crystal	symmetry	system	measured	method	remark	volume [Å3/atom]
NbTaO5	No. 6	under an applied pressure of 12 GPa	-	PET-OMat-S (machine-learned potential)	-	12
wolframite indium orthotantalate	-	-	volume 11.98 Å³/atom (diffraction)	PBE	-	13
CsTlCl3 (cesium thallium trichloride)	No. 225	uniaxial strain ε = -1% along [111]	-	r2SCAN	-	35
BaCaMg2Zn2	Amm2	-1% biaxial strain in the (100) plane	-	MACE-MPA-0 (machine-learned potential)	-	26
M'-lutetium orthotantalate	-	uniaxial strain ε = +1% along [010]	unstrained LuTaO4 (P2/c): volume 11.92 Å³/atom (diffraction)	PBEsol	-	12
AlGaO3	No. 155	-	-	PET-OMAD-S+D3(BJ) (machine-learned potential)	-	9
ordered Hf0.25Ti0.75Si	No. 47	uniaxial strain ε = -1.5% along [001]	-	MACE-MPA-0 (machine-learned potential)	-	15
γ-Zn3P2O8	No. 14	-	Zn3P2O8 (C2/c): volume 12.80 Å³/atom (diffraction)	PET-OMat-S (machine-learned potential)	-	13
TiBaTe3	No. 194	+2% (0001) biaxial strain	-	PET-MAD-S 1.6 (machine-learned potential)	-	33
SnCaCl4	No. 129	under an applied pressure of 4 GPa	-	rev-vdW-DF2	-	22
FePt (iron platinum)	No. 221	-	FePt (P4/mmm): volume 13.70 Å³/atom (diffraction)	revTPSS	not the ground state	14
MoW2NbSe8	No. 25	-	-	GFN1-xTB (tight binding)	-	19
C (carbon)	No. 227	under an applied pressure of 1.5 GPa	C (Fd-3m) at ambient pressure: volume 5.67 Å³/atom (313 K, diffraction)	r²SCAN+rVV10	-	6
TiSi4C5	R3m	-1% biaxial strain in the (0001) plane	-	PBEsol	-	11
WNbSe4	P-6m2	-	-	optB88-vdW	-	22
ZnBe3O4	No. 38	-	-	PBEsol	-	8
W2Ta	No. 69	+1.5% (001) biaxial strain	-	SevenNet-0 (machine-learned potential)	-	17
ordered BiIn0.5Ga0.5O3	No. 187	-	-	PBEsol	-	14
CoCuSn2	P-6m2	-	-	LDA	-	17
Ba2BiSbS6	C2/m	+4.5% uniaxial strain along [100]	-	SevenNet-0 (machine-learned potential)	-	28
NbZr4HfN6	No. 8	-	-	PBEsol	-	11
Be2Cr	P63/mmc	-2.4% biaxial strain in the (10-10) plane	-	PBE	doubtful	9
Li2H2OS	No. 6	-	-	PBE	-	11
2H-Si0.5Ge0.5	-	-	-	LDA	-	21
VTi2C2Si	No. 186	-	-	PET-MAD-S 1.6 (machine-learned potential)	-	11
MgZn2O3	Cmc21	-2% uniaxial strain along [010]	-	PBEsol	-	12
PbCdSSe	No. 160	-	-	PBEsol	-	24
SnNbBa2O6	No. 87	-	-	WC	-	15
ScInN2	R-3m	+0.8% uniaxial strain along [0001]	-	PET-MAD-S 1.6 (machine-learned potential)	-	12
NbAlPb2O6	No. 123	-1% (001) biaxial strain	-	PBEsol	-	12
Ga2InN3	No. 119	-	-	r2SCAN	-	13
Zn3S2Se	No. 9	uniaxial strain ε = -2.4% along [100]	-	Stillinger-Weber (force field)	-	21